Computed values

Compound; Symmetry; Functional; Remark; Result; experimental value
berthierite (FeSb₂S₄); -; r2SCANh; -; volume 22.8 Å³/atom; volume 21.65 Å³/atom (diffraction)
hexagonal copper hydride; No. 186; revPBE; -; "isotropic shear modulus 32.2 GPa; isotropic Young's modulus 87.4 GPa; isotropic Poisson's ratio 0.356; elastic constant C11 143 GPa; elastic constant C12 80.2 GPa; elastic constant C13 80.1 GPa"; -
Cs2SO4; Pnma; HSE06 hybrid DFT; without LO-TO splitting; highest zone-center phonon 1163 cm-1; -
orthorhombic BaV₂O₆·H₂O; No. 19; B3LYP; it relaxed far from the starting structure; bulk modulus 19 GPa; -
rocksalt potassium fluoride; -; HSE06 hybrid DFT; -; calculated least direct gap 8.09 eV; band gap 11.0 eV (rock-salt, approximate)
Nb₂CAs MAX phase; -; r2SCAN-L; -; "lattice constant a 3.349 Å; lattice constant c 11.909 Å"; a = 3.324 Å (powder, X-ray diffraction)
Sc5Pb3; P63/mcm; DFT (PBEsol); -; magnetic moment 0.00 μB/atom; -
orthorhombic Pb₃(B₃O₇)(NO₃); No. 62; B3LYP; -; calculated least direct gap 4.91 eV; -